Computed values

According to r2SCAN+rVV10, (Zn, Hf)-codoped w-Al₀.₇₅Sc₀.₂₅N with Zn on 2.08% and Hf on 2.08% of cation sites (stress-free, Al₃₄Sc₁₂HfZnN₄₈ SQS supercell, one configuration) (remark: not checked against measurements) has a lattice parameter a of 3.231 Å and a c of 5.015 Å. At the r2SCAN+rVV10 level, polar orthorhombic (Pca21) Hf₀.₅Zr₀.₅O₂ with Sr on 6.25% of the cation sites and compensating vacancies on 3.12% of the O sites (stress-free, Hf₁₅Zr₁₅Sr₂O₆₂ SQS supercell, one configuration) (remark: not checked against measurements) shows a lattice parameter a of 5.275 Å, a lattice parameter b of 5.046 Å and a c of 5.113 Å. According to r2SCAN+rVV10, scandium-doped zinc blende AlN, 41.7 at.% on the cation sublattice (stress-free, Al₂₈Sc₂₀N₄₈ SQS supercell, one configuration) has a lattice parameter a of 4.572 Å. At the LDA level, magnesium-doped TiO₂ anatase with interstitial hydrogen (1 Mg in place of Ti and 2 H_int in 8 formula units) (most favorable arrangement found, P1 symmetry, no external stress, a ≤ b in the ideal anatase frame) (remark: not checked against measurements) shows a lattice parameter a of 3.724 Å, a b of 3.724 Å, a lattice constant c of 9.591 Å, a V/Z of 33.25 Å³ and a max(abs(α − 90°), abs(β − 90°), abs(γ − 90°)) of 0.3 degrees. At the LDA level, wurtzite ZnO:Sn with 4.17% cation-site substitution and 4.17% of cation sites vacant for charge compensation (stress-free, Zn₄₄Sn₂O₄₈ SQS supercell, one configuration) (remark: not checked against measurements) shows a lattice parameter a of 3.217 Å and a c of 5.085 Å. According to r2SCAN, orthorhombic ZrOsSi (Pnma) (lattice parameters b < a < c) has a lattice parameter a of 6.444 Å, a b of 4.070 Å and a lattice constant c of 7.408 Å. According to PBEsol, ZnO, layered hexagonal structure, planar layers (constrained) (film constrained in plane to the (0001) net of the wurtzite phase, equibiaxial strain -2%) (remark: not checked against measurements) has a lattice parameter a of 3.165 Å and a c of 5.078 Å. According to LDA, halite-type ZnO with calcium replacing 33.3% of the host cations (stress-free, Zn₃₂Ca₁₆O₄₈ SQS supercell, one configuration) (remark: not checked against measurements) has a lattice parameter a of 4.389 Å. According to PBEsol, the anatase polymorph of TiO₂ with 2 O-site vacancies and substitution of 4 Ti by La per 8 formula units (space group P21/c, lowest-energy configuration sampled, fully relaxed at zero pressure, a ≤ b in the parent anatase frame) (remark: not checked against measurements; the anatase cell is probably only metastable; the anatase cell is partly reconstructed) has a lattice parameter a of 3.740 Å, a b of 4.037 Å, a lattice constant c of 11.743 Å, a V/Z of 43.90 Å³ and a max(abs(α − 90°), abs(β − 90°), abs(γ − 90°)) of 7.8 degrees. At the RPBE level, gamma-titanium monohydride (P4₂/mmc) (remark: the lattice has imaginary phonons at 295 K in one or more functionals) shows a lattice parameter a of 2.977 Å and a lattice constant c of 4.619 Å. At the PBEsol level, epsilon-dititanium nitride shows a lattice parameter a of 4.9025 Å and a lattice constant c of 3.0034 Å. As measured, Ti2N (P42/mnm) has a = 4.945, c = 3.034 Å (rutile). According to r2SCAN, Y-substituted wurtzite GaN (4.17% cation-site substitution) (stress-free, Ga₄₆Y₂N₄₈ SQS supercell, one configuration) (remark: not checked against measurements) has a lattice parameter a of 3.210 Å and a c of 5.209 Å. According to HSE06, Er-substituted wurtzite GaN (50% cation-site substitution) (stress-free, Ga₂₄Er₂₄N₄₈ SQS supercell, one configuration) (remark: not checked against measurements) has a lattice parameter a of 3.535 Å and a c of 5.258 Å. At the r2SCAN level, column-ordered Sc-substituted AlN (33.3% of cations, whole columns along c) in the layered hexagonal structure with the buckling fixed at zero (fully relaxed Al₃₂Sc₁₆N₄₈ supercell) shows a lattice parameter a of 3.424 Å and a c of 4.325 Å. According to r2SCAN, HfCd (P4/nmm) has a lattice parameter a of 3.059 Å and a lattice constant c of 9.104 Å. At the r2SCAN level, Sc-substituted wurtzite AlN (25% cation-site substitution) ((0001) growth plane, +3% biaxial strain, disorder represented by a single quasi-random Al₃₆Sc₁₂N₄₈ supercell) (remark: not checked against measurements) shows a lattice parameter a of 3.320 Å and a c of 4.841 Å. At the PBEsol level, oxygen-doped wurtzite AlN (6.25% of the anion sites) with 2.08% compensating cation vacancies (fully relaxed Al₄₇N₄₅O₃ supercell) (remark: not checked against measurements) shows a lattice parameter a of 3.114 Å and a c of 4.972 Å. At the LDA level, layered hexagonal (held flat) GaN with In on 33.3% of the cation sites (clamped to the wurtzite phase's (0001) plane at +1% biaxial strain, one quasi-random Ga32In16N48 cell) (remark: not checked against measurements) shows a lattice parameter a of 3.301 Å and a c of 5.116 Å. At the PBEsol level, polar orthorhombic (Pca21) ZrO₂ with Sc on 6.25% of the cation sites and compensating vacancies on 1.56% of the O sites ((001) growth plane, +1% biaxial strain, disorder represented by a single quasi-random Zr₃₀Sc₂O₆₃ supercell) (remark: not checked against measurements) shows a lattice parameter a of 5.299 Å, a lattice parameter b of 5.100 Å and a c of 5.049 Å. At the PBEsol level, zinc blende boron phosphide shows a lattice parameter a of 4.521 Å. Measurements on it find a = 4.534 Å (zinc blende, single crystal, X-ray diffraction). At the r2SCAN level, L12 LaTl₃ shows a lattice parameter a of 4.864 Å. Measurements on it find a = 4.803 Å (L1_2). At the r2SCAN level, tetragonal Pt₅SnP (P4/mmm) (remark: the lattice has imaginary phonons at 295 K in one or more functionals) shows a lattice parameter a of 3.957 Å and a lattice constant c of 7.104 Å. At the PBEsol level, halite-type GaN with erbium replacing 33.3% of the host cations (stress-free, Ga₃₂Er₁₆N₄₈ SQS supercell, one configuration) (remark: not checked against measurements) shows a lattice parameter a of 4.517 Å. At the PBEsol level, Y-substituted wurtzite AlN (16.7% cation-site substitution) ((0001) growth plane, 0% biaxial strain, disorder represented by a single quasi-random Al₄₀Y₈N₄₈ supercell) (remark: not checked against measurements) shows a lattice parameter a of 3.230 Å and a c of 5.072 Å.